Calculated properties

- MgGeSe$_3$ (R-3): SCAN (remark: doubtful: it includes the strain energy of another functional's geometry) formation enthalpy -0.56 eV per atom
- dolomite CaMgC2O6 (R-3): PBEsol formation enthalpy -2.26 eV per atom; vs observed: formation enthalpy -557.29 kcal/mol (298 K)
- Mg$_3$BiSb (C2/m): PBEsol formation enthalpy -0.30 eV per atom
- InAuPdAg (P3m1): r2SCAN formation enthalpy -0.16 eV per atom
- CoPtCuAl3 (P4mm): PBEsol formation enthalpy -0.59 eV per atom
- VZrTi$_2$N$_4$ (P4/mmm): PBEsol formation enthalpy -1.66 eV per atom
- ordered Sc$_{0.5}$Ga$_{0.5}$N (P3m1): r2SCAN formation enthalpy -1.24 eV per atom
- NiCuAl$_3$ (P3m1): r2SCAN formation enthalpy -0.46 eV per atom
- TiCu (P3m1): LDA (remark: doubtful: it relaxed to a cell whose proportions differ from the given one's by over 8%) formation enthalpy 0.08 eV per atom; vs observed: TiCu (P4/nmm): formation enthalpy -22.2 kJ/mol (powder, calorimetry)
- InI (P6$_3$/mmc): PBEsol formation enthalpy -0.53 eV per atom; vs observed: InI (Cmcm): formation enthalpy -116.3 kJ/mol (298 K)
- TiTaCN (P4/mmm): SCAN (remark: doubtful: it includes the strain energy of another functional's geometry) formation enthalpy -1.25 eV per atom
- SnZn2O3 (I4/mmm): PBE (remark: doubtful: it includes the strain energy of another functional's geometry) formation enthalpy -0.98 eV per atom
- HfNiGe (F-43m): r2SCAN formation enthalpy -0.81 eV per atom
- Ni$_3$CuIn$_2$ (P-6m2): MACE-MPA-0 (machine-learned potential) formation enthalpy -0.05 eV per atom
- InGaSb2N4 (I-4): PW91 (remark: doubtful: it includes the strain energy of another functional's geometry) formation enthalpy 0.38 eV per atom
- Ti2CS (P63/mmc): LDA (remark: doubtful: it includes the strain energy of another functional's geometry) formation enthalpy -1.47 eV per atom
- Rb6Te2Se (Immm): LDA (remark: doubtful: it includes the strain energy of another functional's geometry) formation enthalpy -1.04 eV per atom
- ordered Ga$_{0.25}$Al$_{0.75}$As (P-43m): LDA (remark: doubtful: it includes the strain energy of another functional's geometry) formation enthalpy -0.43 eV per atom
- Y$_2$InCu$_3$O$_6$ (C2/m): PBEsol formation enthalpy -2.01 eV per atom
- Al$_3$PSb$_2$ (P3m1): PBE formation enthalpy -0.25 eV per atom
- Al$_2$PN (P-4m2): r2SCAN+rVV10 formation enthalpy -0.91 eV per atom
- rhombohedral NaN$_3$: PBEsol+D3(BJ) (remark: doubtful: it includes the strain energy of another functional's geometry) formation enthalpy -0.21 eV per atom; vs observed: formation enthalpy 22 kJ/mol (298 K)
- ordered Hf$_{0.5}$Zr$_{0.5}$Ni$_2$Si$_2$ (Cmmm): LDA formation enthalpy -0.88 eV per atom
- Ta3HfC4 (I4/mmm): PET-OMAD-S (machine-learned potential) formation enthalpy -0.80 eV per atom